Computed values

Pb2Zn3S4Se in R3m by DFT (PBEsol) → density 5.471 g/cm³, mean distance to the nearest neighbour 2.440 Å, lattice constant a 3.918 Å, lattice constant c 56.01 Å, mean distance from the Pb site to its 4 nearest neighbours 2.839 Å
orthorhombic Pb3GeSn2 in Imm2, No. 44 by r2SCAN meta-GGA → density 7.103 g/cm³, mean distance to the nearest neighbour 2.831 Å, lattice constant a 4.627 Å, lattice constant b 4.657 Å, lattice constant c 20.22 Å, mean distance from the Pb site to its 4 nearest neighbours 2.929 Å
cubic GdAg3B in Pm-3m, No. 221 by DFT (PBEsol) → density 9.293 g/cm³, mean distance to the nearest neighbour 2.407 Å, lattice constant a 4.445 Å, mean distance from the Ag site to its 2 nearest neighbours 2.223 Å
tetragonal CsTlIBr in P4/mmm, No. 123 by DFT (PBE) → density 4.566 g/cm³, mean distance to the nearest neighbour 3.574 Å, lattice constant a 5.261 Å, lattice constant c 7.148 Å, mean distance from the I site to its first shell of neighbours 3.574 Å
tetragonal HfZrNbGeO8 in I-4, No. 82 by DFT (PBEsol) → density 7.346 g/cm³, mean distance to the nearest neighbour 1.914 Å, lattice constant a 4.957 Å, lattice constant c 10.36 Å, mean distance from the Nb site to its 4 nearest neighbours 1.959 Å
trigonal Ga4SeS3 in P-3m1, No. 164, P-3m1 configuration, 0% heteroatomic pairs by PBE+D3(BJ) → density 4.197 g/cm³, mean distance to the nearest neighbour 2.387 Å, lattice constant a 3.650 Å, lattice constant c 31.14 Å
cubic PdInAl in F-43m, No. 216 by DFT (PBE) → density 6.837 g/cm³, mean distance to the nearest neighbour 2.695 Å, lattice constant a 6.224 Å, mean distance from the Pd site to its 8 nearest neighbours 2.695 Å
L10 CoPt by DFT (PBEsol) → density 16.33 g/cm³, mean distance to the nearest neighbour 2.622 Å, lattice constant a 2.657 Å, lattice constant c 3.658 Å, shortest distance from Pt to another atom 2.622 Å [experimental value: a = 2.691, c = 3.684 Å (diffraction); CoPt (phase not stated): density = 15.74 g/cm³ (annealed, partially ordered)]
SnN in Fm-3m by DFT (PBEsol) → density 7.795 g/cm³, mean distance to the nearest neighbour 2.418 Å, lattice constant a 4.836 Å, mean distance from the Sn site to its 6 nearest neighbours 2.418 Å
orthorhombic titanium orthosilicate in Cmmm, No. 65 by DFT (PBEsol) → density 4.249 g/cm³, mean distance to the nearest neighbour 1.826 Å, lattice constant a 6.239 Å, lattice constant b 6.294 Å, lattice constant c 2.786 Å, mean distance from the Ti site to its 6 nearest neighbours 1.939 Å
half-Heusler NbCoSn, biaxially strained by +1.5% in the (001) plane by DFT (PBEsol) → density 8.609 g/cm³, mean distance to the nearest neighbour 2.569 Å, shortest distance from Co to its first shell of neighbours 2.569 Å, longest distance from Co to its first shell of neighbours 2.569 Å, strain normal to the (001) plane -0.895 % [experimental value: unstrained NbCoSn (MgAgAs type, F-43m): density = 8.54 g/cm³ (X-ray density)]
TaWN2 in P-6 by DFT (PBEsol) → density 14.85 g/cm³, mean distance to the nearest neighbour 2.049 Å, lattice constant a 5.128 Å, lattice constant c 5.786 Å, mean distance from the W site to its first shell of neighbours 2.107 Å